Computed values

SnSi5C6 in P3m1, +0.75% biaxial strain parallel to (0001) by DFT-PBE => hole mass (harmonic mean over directions) 0.620 m_e, energy relative to the unstrained cell 1.930 meV/atom, mean in-plane stress, positive in tension 3.644 GPa
WC-type TaAs by LDA (VWN) => theoretical band gap 0.0 eV
KTlH4N2 in Pm by PET-OMat-S (machine-learned potential) (remark: without LO-TO splitting) => highest zone-center phonon frequency 3388 cm-1
HfSiO4 in Ima2, uniaxially strained by +1% along [100] by DFT-PBE => volume 26 Å³/atom; vs experimental value: unstrained HfSiO4 (I41/amd): volume 10.73 Å³/atom (diffraction)
PtGe in F-43m, at a pressure of 4 GPa by DFT-PBEsol => lattice constant a 5.493 Å, density 10.73 g/cm³, mean distance to the nearest neighbour 2.379 Å, mean distance from the Pt site to its 4 nearest neighbours 2.379 Å
B4PN3 in P-43m by DFT-r2SCAN => formation energy -0.6 eV/atom
ScAlO3 in Cm, +0.75% biaxial strain parallel to (100) by rigid-ion Morse (force field) => volume 11 Å³/atom; vs experimental value: unstrained ScAlO3 (Pnma): volume 9.30 Å³/atom (283 K, diffraction)
SnMoTe4 in P2_1/m by PBE+D3(BJ) => shortest distance from Sn to its first shell of neighbours 2.890 Å, longest distance from Sn to its first shell of neighbours 2.996 Å